We ran HSE06@PBE on β-tin nitride and found that its calculated band gap is 1.32 eV. In experiments on Sn3N4 (γ, spinel, Fd-3m), the band gap is 1.6 eV (direct, approximate). We ran PBE on β-lead dioxide (+0.8% uniaxial strain along [110]) and found that its lattice parameter along the a axis is 5.110 Å, its c-axis lattice parameter is 3.429 Å, its mass density is 8.872 g/cm³, its ⟨dNN⟩ is 2.205 Å, its shortest Pb nearest-neighbour distance is 2.203 Å and its d_max from Pb to its first coordination shell is 2.232 Å. When unstrained PbO2 (rutile, P42/mnm) is measured, a = 4.946, c = 3.379 Å. When unstrained PbO2 (β, P42/mnm) is measured, the density is 9.375 g/cm³ (single crystal). When NbWS3Se (space group P3m1) is calculated with GFN1-xTB (tight binding), the elastic modulus C33 is 91.56 GPa, the elastic modulus C44 is 3.92 GPa and the ν (Hill average) is 0.339. We ran PBEsol on AgSbTeSe (space group R3m) (on the lattice of AuSbTeSe) (remark: doubtful) and found that its density of states within about 0.2 eV of the Fermi energy is 0.192 states/eV per atom. We ran r²SCAN+D4 on K3SbS3 (space group R3c) and found that its calculated Eg (direct) is 3.016 eV. When Ni2Pt3CoFe2 (space group Pmmm) is calculated with PW91, the calculated band gap is 0.00 eV. When ZrOS (space group P213) is calculated with LDA (remark: doubtful: the k-points may have missed a band edge, or a crossing of bands), the electron band mass is 0.88 m_0. When BiAlPAs (space group P3m1) is calculated with PBEsol, the E_form is -0.07 eV per atom. When PtNi3SiGe3 (space group Pm) (-1.2% biaxial strain in the (001) plane) is calculated with PBE, the calculated band gap is 0.00 eV. When Al4AsN3 (space group P-43m) is calculated with MACE-MPA-0+D3(BJ) (machine-learned potential), the bulk elastic modulus is 162 GPa. When γ-CuTi (at 4 GPa) is calculated with EAM (force field), the wavenumber of the lowest-lying optical phonon at the Brillouin zone centre (negative if imaginary) is 176.2 1/cm. We ran r2SCAN on marcasite FeTe2 (space group Pnnm) and found that its average volume per atom is 21.2 A^3/atom. Measurements on it find a volume of 21.44 Å³/atom (diffraction). When zinc thiogallate (space group I-4) (on the lattice of ZnGa2Se4) is calculated with HSE06@PBE, the calculated band gap is 2.92 eV. When Mo3LiO4 (space group Cmmm) (at 20 GPa) is calculated with LDA, the average volume per atom is 8.6 A^3/atom. We ran PBEsol+D3(BJ) on In2Ag3Au (space group P-6m2) and found that its density of states within about 0.2 eV of the Fermi energy is 0.229 states/eV per atom. We ran HSEsol on full-Heusler AlFe2Ta (space group Fm-3m) and found that its calculated band gap is 1.74 eV. When wurtzite gallium nitride is calculated with LAK, the wavenumber of the lowest-lying optical phonon at the Brillouin zone centre (negative if imaginary) is 154.2 1/cm. When calcium lanthanum sulfide (space group I-42d) (-2% biaxial strain in the (001) plane) is calculated with vdW-DF2, the directionally averaged hole effective mass (harmonic mean) is 0.828 m_0. When Mn2Ca2O5 (space group Pbam) is calculated with PBEsol (remark: not the ground state), the E_form is -2.31 eV per atom. When HgCs2Te2 (space group Pbam) is calculated with PBE+D3(BJ) (remark: doubtful), the directionally averaged hole effective mass (harmonic mean) is 1.944 m_0. When an isolated sheet of ordered Hf0.5Zr0.5Se2 is calculated with r2SCAN, the directionally averaged hole effective mass (harmonic mean) is 0.199 m_0. When Ta2O5 (space group Cmmm) (-0.5% biaxial strain in the (001) plane) is calculated with PET-OMat-S+D3(BJ) (machine-learned potential), the strain energy Es is 1.262 meV atom⁻¹ and the avg. in-plane stress (+ = tension) is -2.943 GPa. When ordered W0.25Mo0.75 (space group P2/m) (+0.75% biaxial strain in the (001) plane) is calculated with PBEsol, the average volume per atom is 15.6 A^3/atom. When AlAu (space group R-3m) is calculated with r²SCAN+D3(BJ), the calculated band gap is 0.00 eV. As measured, AlAu (phase not stated) has a band gap of 0 eV (metallic, no gap). When aluminum (space group Fmmm) is calculated with PBEsol (remark: doubtful), the average volume per atom is 18.2 A^3/atom. When Al (Fm-3m) is measured, the volume is 16.60 Å³/atom (diffraction). When ideal beta-cristobalite GeO2 (space group Fd-3m) is calculated with PBEsol, the relative permittivity εr (electronic contribution, averaged over directions) is 2.379. Experiment gives GeO2 (P42/mnm) an electronic permittivity of 4.1 (in the basal plane). When TiBaLiH6 (space group F-43m) is calculated with HSE06, the magnetization M is 0.11 μB/atom. We ran PBEsol on Ga3Tl5 (space group C2/m) and found that its Fermi-level density of states is 0.480 states/eV per atom. When ordered Sc0.5In0.5N (space group R-3m) (+3.6% biaxial strain in the (0001) plane) is calculated with GW (G0W0 from PBEsol), the calculated Eg (direct) is 2.602 eV. We ran HSE06 on SnTiBa2O6 (space group Fm-3m) and found that its calculated Eg (direct) is 4.345 eV. When Al2SeS (space group P-6m2) is calculated with PBE+D3(BJ) (remark: without LO-TO splitting), the highest Γ-point phonon frequency is 483 1/cm. When FeNi (space group P-6m2) is calculated with r2SCAN, the magnetization M is 1.68 μB/atom. As measured, Fe0.5Ni0.5 (alloy, Fm-3m) has a saturation moment per atom of 1.65 μB (magnetisation).